First-principles data

orthorhombic Ca₂Si
functional: DFT-PBEsol
V/N: 27 Å³ per atom

monoclinic FeCrSi₂ [P2₁]
functional: DFT-PBEsol
V/N: 11 Å³ per atom

1T-PdTe₂, +3.6% isotropic strain within the (0001) plane
functional: CHGNet 0.3.0 (machine-learned potential)
V/N: 26 Å³ per atom
measured: unstrained PdTe2 (P-3m1): volume = 23.90 Å³/atom (113 K, diffraction)

rhombohedral KNa₆VO₆ [R-3m]
functional: PBE+U
V/N: 14 Å³ per atom

tetragonal InYAs₂N₄ [P-4m2]
functional: PET-OMAD-S (machine-learned potential)
V/N: 13 Å³ per atom

trigonal LaGdO₂S [P3m1], +1.5% [11-20] uniaxial strain
functional: DFT-PBE
V/N: 19 Å³ per atom

WMoO6 [Pmm2]
functional: PET-MAD-S 1.6 (machine-learned potential)
V/N: 14 Å³ per atom

cubic CaTiO₃ [Pm-3m]
functional: BLYP
V/N: 12 Å³ per atom
measured: CaTiO3 (Pnma): volume = 11.18 Å³/atom (diffraction)